First-principles data

Compound  Space group  lab value  Theory  Cell volume per atom [Å³ per atom]
YbBe11Se12  P-31m, #162  -  HSE  16
Ti15W17  Fm-3m, #225  -  r²SCAN  16
CaIr2Si2  I4/mmm, #139  -  r²SCAN  17
CuInSi2P4  I-4, #82  -  r²SCAN  20
ilmenite-type zinc metatitanate  -  -  PBE0  10
HfNbMoN3  R3, #146  -  r²SCAN  11
CsNaMnAs2O6  P2_1, #4  -  r2SCAN+U  18
CaMn2As2  P-3m1, #164  -  r²SCAN  22
CuNbSe2  Pbca  -  r2SCAN+rVV10  19
CsC4Bi2Se  P2/m, #10  -  r2SCAN+rVV10  23
Tl2Ti2O7  Fd-3m, #227  -  r²SCAN  12
W2Sn  P4/nmm, #129  -  r²SCAN  19
SrCu4As2  R-3m  volume 17.08 Å³/atom (diffraction)  r²SCAN  17
Ca15Sn16RuO48  R3  -  B3LYP  14
Ag2MgSnTe4  I-42m, #121  -  r2SCAN+rVV10  33
Cd15Zn16GaPTe31  Cm  -  HSEsol  30